First-principles data

PBEsol run on rhombohedral TiCaF₆ in R-3m, #166 finished: mean atomic volume = 12.0 Å3/atom
MACE-MPA-0 (machine-learned potential) run on hexagonal BaLiP in P6₃/mmc, #194 finished: mean atomic volume = 25.5 Å3/atom
PET-MAD-S 1.6 (machine-learned potential) run on CaIrGa4 in Pmma finished: mean atomic volume = 18.4 Å3/atom
r2SCAN run on monoclinic Si₄C₃Ge in Pm, #6 finished: mean atomic volume = 12.4 Å3/atom
PET-OMat-S (machine-learned potential) run on triclinic Hg₃AgScY in P1, #1 finished: mean atomic volume = 23.1 Å3/atom
PET-OMat-S (machine-learned potential) run on ScAuAg in I4mm finished: mean atomic volume = 18.8 Å3/atom
r2SCAN run on SrAl2S2Se2 in Cccm finished: mean atomic volume = 25.5 Å3/atom
PBEsol run on cubic AlPdCoSc in F-43m, #216 finished: mean atomic volume = 14.3 Å3/atom
r2SCAN run on Pb6S5Te in C2/m finished: mean atomic volume = 28.0 Å3/atom
rigid-ion Morse (force field) run on rhombohedral Mg₂GeO₄ in R-3, #148 finished: mean atomic volume = 13.6 Å3/atom [experiment: Mg2GeO4 (Fd-3m): volume = 10.01 Å³/atom (diffraction)]
r2SCAN run on monoclinic Zr₂HfMn₂S₈ in C2/m, #12 finished: mean atomic volume = 21.6 Å3/atom
HSE06 run on orthorhombic Ga₃AlLi₂Sc₄ in Amm2, #38 finished: mean atomic volume = 19.5 Å3/atom
r2SCAN run on orthorhombic AgV₂S₄ in Imm2, #44 finished: mean atomic volume = 19.3 Å3/atom
HSE06 run on orthorhombic Co₄Rh₃Ru₅Mo₄ in Fmm2, #42 finished: mean atomic volume = 12.9 Å3/atom
rev-vdW-DF2 run on W2ReMo2S6Se4 in Cm finished: mean atomic volume = 18.9 Å3/atom
PBEsol run on cubic PdCu₄O₈ in F-43m, #216 finished: mean atomic volume = 11.0 Å3/atom
PET-OMAD-S (machine-learned potential) run on Pd6CuZn2 in Fmmm finished: mean atomic volume = 13.8 Å3/atom
r2SCAN+rVV10 run on perovskite LuGaO3 in Pnma finished: mean atomic volume = 10.6 Å3/atom
r2SCAN run on monoclinic Mo₄Zr₃HfSi₄ in Pm, #6 finished: mean atomic volume = 16.8 Å3/atom
SevenNet-0 (machine-learned potential) run on orthorhombic AlNi₂Nd₂ in Immm, #71 finished: mean atomic volume = 20.3 Å3/atom
WC run on orthorhombic SrLiP in Pnma, #62 finished: mean atomic volume = 21.2 Å3/atom
r2SCAN run on Y5Ru4Ni in P4/mmm finished: mean atomic volume = 19.4 Å3/atom
r2SCAN run on Cu2TlAlS4 in I-4 finished: mean atomic volume = 20.2 Å3/atom
r2SCAN run on orthorhombic Sn₂AlIn₂Mg in Ibam, #72 finished: mean atomic volume = 25.1 Å3/atom